Simulation summary

We ran DFT (r2SCAN) on rhombohedral Mg<sub>4</sub>Pt<sub>2</sub>PdIn (R-3m, No. 166) and found that its elastic constant C<sub>33</sub> is 183.6 GPa, its elastic constant C<sub>44</sub> is 31.93 GPa, its Poisson's ratio (Voigt–Reuss–Hill average) is 0.346, its longitudinal sound speed in the polycrystalline material is 4.093 km/s, its transverse wave speed c<sub>T</sub> in a polycrystalline solid is 1.987 km/s and its Debye temperature from elastic wave velocities is 259.6 K.
When monoclinic TaNbS<sub>5</sub> (Pm, No. 6) is calculated with hybrid DFT (HSE06), the calculated electronic band gap is 0.00 eV.
We ran hybrid DFT (HSE06) on HgZn4S2Te3 (R3m) (+1% biaxial strain in the (0001) plane, other dimensions held) and found that its calculated electronic band gap is 0.31 eV.
We ran revTPSS on orthorhombic GeAsSe (Pnna, No. 52) (remark: doubtful) and found that its orientationally averaged effective hole mass (harmonic average) is 0.725 m_0.
When Ni7Al (Fm-3m) is calculated with SevenNet-0 (machine-learned potential), the incompressibility is 193 GPa.
When cubic Pb<sub>3</sub>HgS<sub>4</sub> (P-43m, No. 215) is calculated with LC-ωPBE, the calculated direct band gap is 6.137 eV.
We ran vdW-DF3-opt1 on NiCo2Ge2 (Pmma) and found that its calculated electronic band gap is 0.00 eV.
When cubic Nb<sub>8</sub>AlCo<sub>3</sub>Mo<sub>4</sub> (Pm-3m, No. 221) is calculated with DFT-PBEsol, the average volume per atom is 15.4 Å³/atom.
When tetragonal Ru<sub>2</sub>PtNiAl<sub>4</sub> (P4mm, No. 99) is calculated with DFT (LDA), the density of states N(E) averaged over approximately E<sub>F</sub> ± 0.2 eV is 0.430 states/eV per atom.
We ran DFT (r2SCAN) on tetragonal VPd<sub>5</sub>As (P4/mmm, No. 123) and found that its density of states N(E) averaged over approximately E<sub>F</sub> ± 0.2 eV is 0.460 states/eV per atom, its spin polarization around the Fermi energy is 59.00 %, its max. atomic spin moment m<sub>s</sub> is 2.071 μ_B and its orbital magnetic moment μ<sub>L</sub> of the most magnetic species is 0.010 μ_B.
When triclinic C<sub>10</sub>H<sub>7</sub>N<sub>3</sub> (P-1, No. 2) is calculated with HSE06+D3(BJ), the calculated direct band gap is 3.133 eV.
When triclinic C<sub>4</sub>H<sub>6</sub>N<sub>4</sub>O<sub>3</sub>Se<sub>2</sub> (P-1, No. 2) is calculated with r2SCAN+D4, the electron effective mass m* is 2.82 m_0.
When triclinic C<sub>8</sub>H<sub>6</sub>I<sub>4</sub> (P-1, No. 2) (at a pressure of 6 GPa) is calculated with PET-OMAD-S+D3(BJ) (machine-learned potential) (remark: without LO-TO splitting), the highest Γ-point phonon frequency is 3067 cm⁻¹.
We ran DFT (r2SCAN) on cubic Ba<sub>2</sub>SrIrS<sub>6</sub> (Fm-3m, No. 225) and found that its volumetric mass density is 4.722 g/cm³, its average nearest-neighbour interatomic distance is 2.628 Å, its length of lattice vector a is 10.17 Å and its average S-site bond length (first coordination sphere) is 2.333 Å.
When tetragonal InSbSe<sub>2</sub> (P4/mmm, No. 123) is calculated with RPA@r2SCAN, the enthalpy of formation is -0.26 eV per atom.
We ran r2SCAN+SOC on tetragonal Hf<sub>2</sub>Cu<sub>2</sub>GeSiAs<sub>2</sub> (P-4m2, No. 115) and found that its average volume per atom is 16.1 Å³/atom.
When FeCo2Sn (P4/mmm) (-1.6% biaxial strain in the (001) plane) is calculated with optPBE-vdW, the density of states N(E) averaged over approximately E<sub>F</sub> ± 0.2 eV is 0.938 states/eV per atom, the average band velocity magnitude at E<sub>F</sub> is 2.383 10⁵ m/s, the spin polarization around the Fermi energy is -55.39 %, the max. atomic spin moment m<sub>s</sub> is 2.771 μ_B, the energy relative to the unstrained structure is 2.981 meV per atom and the avg. in-plane stress (+ = tension) is -1.407 GPa.
When CuCo2Sn2 (Pmma) (+0.8% biaxial strain in the (100) plane) is calculated with optB88-vdW, the calculated electronic band gap is 0.00 eV.
When rhombohedral Sr<sub>2</sub>La<sub>2</sub>NiW<sub>2</sub>O<sub>12</sub> (R-3m, No. 166) (at a pressure of 20 GPa) is calculated with DFT-PBEsol, the magnetic moment is 0.11 μB per atom. Measurements on Sr2La2NiW2O12 (R-3) at ambient pressure find a saturation moment per atom of 0.1016 μB (powder, 2 K, SQUID saturation magnetization).
When monoclinic NbWMoSe<sub>6</sub> (Cm, No. 8) (at a pressure of 3 GPa) is calculated with GFN1-xTB (tight binding), the density of states N(E) averaged over approximately E<sub>F</sub> ± 0.2 eV is 0.670 states/eV per atom.
We ran PBEsol+D3 on GeSSe (Ima2) (on the lattice of SiSSe) and found that its electron effective mass m* is 0.40 m_0.
We ran optPBE-vdW on LiTiCoSn (F-43m) (on the lattice of LiTiRhSn) and found that its magnetic moment is 0.00 μB per atom.
We ran DFT (r2SCAN) on MgRh4Ga3 (Cmmm) and found that its density of states N(E) averaged over approximately E<sub>F</sub> ± 0.2 eV is 0.177 states/eV per atom.
When monoclinic CuNiO<sub>2</sub> (C2/c, No. 15) is calculated with AM05, the density of states N(E) averaged over approximately E<sub>F</sub> ± 0.2 eV is 0.407 states/eV per atom, the spin polarization around the Fermi energy is 41.10 % and the max. atomic spin moment m<sub>s</sub> is 0.664 μ_B.
We ran TPSSh on monoclinic RuAg<sub>2</sub>O<sub>2</sub>F<sub>4</sub> (C2/m, No. 12) (under biaxial strain of -3% in the (010) plane) and found that its calculated direct band gap is 1.755 eV.
We ran DD-RSH-CAM on thoreaulite (Ta<sub>2</sub>SnO<sub>6</sub>) (under biaxial strain of -3% in the (010) plane) and found that its calculated direct band gap is 3.433 eV.
We ran DFT (r2SCAN) on rhombohedral RuZrVN<sub>2</sub> (R3m, No. 160) and found that its average volume per atom is 12.0 Å³/atom.
We ran MACE-MPA-0 (machine-learned potential) on DyInCu3Au (R3m) and found that its enthalpy of formation is -0.35 eV per atom.
We ran DFT (r2SCAN) on MgFe2Pd9 (I4/mmm) (I4/mmm order with 56% unlike pairs) and found that its average volume per atom is 14.6 Å³/atom.
We ran PBEsol+D3 on rhombohedral RbNa<sub>2</sub>Li<sub>3</sub>P<sub>2</sub> (R-3m, No. 166) and found that its calculated electronic band gap is 0.95 eV.
We ran DFT (r2SCAN) on Ru3PtNiAl5 (P4mm) (+1.5% shear strain between [001] and [100]) and found that its density of states N(E) averaged over approximately E<sub>F</sub> ± 0.2 eV is 0.379 states/eV per atom, its energy relative to the unstrained structure is 1.055 meV per atom and its τ is 1.718 GPa.
When gamma-TiAl is calculated with hybrid DFT (HSE06), the density of states N(E) averaged over approximately E<sub>F</sub> ± 0.2 eV is 0.552 states/eV per atom and the average band velocity magnitude at E<sub>F</sub> is 5.437 10⁵ m/s.